First-principles data

Al5Sr4Si [No. 38]
functional: SevenNet-0 (machine-learned potential)
volume: 29.5 Å³/atom

LaLi2SbTe3S [No. 6]
functional: rVV10
volume: 28.9 Å³/atom

RhCo3N [Pm-3m]
functional: SCAN+rVV10
volume: 10.5 Å³/atom

IrLaCa2 [No. 63]
functional: HSE03
volume: 32.1 Å³/atom

Pb4Sb6S13 [No. 1]
functional: rVV10
volume: 26.2 Å³/atom
experimental value: volume = 25.01 Å³/atom (diffraction)

carbon bisulfide [No. 64], at 4 gigapascals
functional: HSE06+D3
volume: 20.5 Å³/atom

C5H4N2O3Se2 [No. 2], at 2 gigapascals
functional: HSE06+D3
volume: 10.8 Å³/atom

ordered TiRhGa0.5Al0.5 [No. 187]
functional: optPBE-vdW
volume: 14.9 Å³/atom

FeNi12Ag3 [P4/mmm]
functional: PET-OMat-S (machine-learned potential)
volume: 12.1 Å³/atom

ordered Pd2Ge0.5Si0.5 [No. 123]
functional: SCAN
volume: 15.6 Å³/atom

Ru3MoTi4 [No. 123]
functional: r2SCAN-L
volume: 14.9 Å³/atom

B2 ZnCu, (111) biaxial strain, ε = +0.75%
functional: DFT-LDA
volume: 11.8 Å³/atom
experimental value: unstrained ZnCu (Pm-3m): volume = 12.77 Å³/atom (diffraction)

Hf4Ta4TeSe3 [I4mm]
functional: BEEF-vdW
volume: 21.9 Å³/atom

Mo3GeSi5 [No. 107], (110) biaxial strain, ε = +1%
functional: PET-OMAD-S (machine-learned potential)
volume: 13.7 Å³/atom

CdGeAs2 [P-4m2]
functional: PET-OMat-S (machine-learned potential)
volume: 26.6 Å³/atom

Ga2NiCo4Ru [No. 166]
functional: DFT (r2SCAN)
volume: 11.8 Å³/atom